Simulation summary

## zinc-blende cadmium selenide [F-43m], (110) surface plane, 8.8-Å-thick slab
HSE06@PBE results
calculated lowest direct bandgap: 2.062 eV
experimental value: bulk CdSe (zincblende, F-43m): band gap 1.7 eV (300 K)

## lithium arsenide [P6/mmm], (11-20) surface plane, 11.3-Å-thick slab
HSE06@PBE results
calculated lowest direct bandgap: 1.621 eV

## GeSc2SeTe3 [Imm2]
rVV10 results
calculated lowest direct bandgap: 0.371 eV

## BaSrBiCl [P4/mmm], (110) surface, 13.2 Å film
PBEsol results
calculated lowest direct bandgap: 0.292 eV

## lithium hydroxide [P4/nmm], isolated sheet, 3L
HSE06@PBE results
calculated lowest direct bandgap: 5.528 eV

## rock-salt sodium fluoride [Fm-3m], (110) surface plane, 11.3-Å-thick slab
HSE06@PBE results
calculated lowest direct bandgap: 6.980 eV
experimental value: bulk NaF (NaCl structure, Fm-3m): band gap 11.6 eV

## Pb4S3Se [R-3m], (11-20) surface, 10.7 Å film
HSE06 results
calculated lowest direct bandgap: 0.714 eV

## WMoS2Se2 [Pm], isolated sheet, 1-layer
HSE06@PBE results
calculated lowest direct bandgap: 2.012 eV
experimental value: WMoS2Se2 (alloy, P63/mmc): optical gap 1.74 eV (nanostructure, UV-Vis absorbance)

## MgZnBr4 [P2/m], isolated sheet, 1-layer
PBE results
calculated lowest direct bandgap: 3.627 eV

## CaHgF2I2 [R-3m], (11-20) surface plane, 3.9-Å-thick slab
PBEsol results
calculated lowest direct bandgap: 2.765 eV

## silicon
LDA results
calculated lowest direct bandgap: 2.522 eV
experimental value: smallest direct gap 3.4 eV (298 K, at Γ)

## 1T-tin diselenide [P-3m1], isolated sheet, 3L
PBE+D3 results
calculated lowest direct bandgap: 0.926 eV
experimental value: bulk SnSe2 (CdI2 type, P-3m1): smallest direct gap 1.97 eV (single crystal, 77 K, allowed direct transitions, optical absorption edge)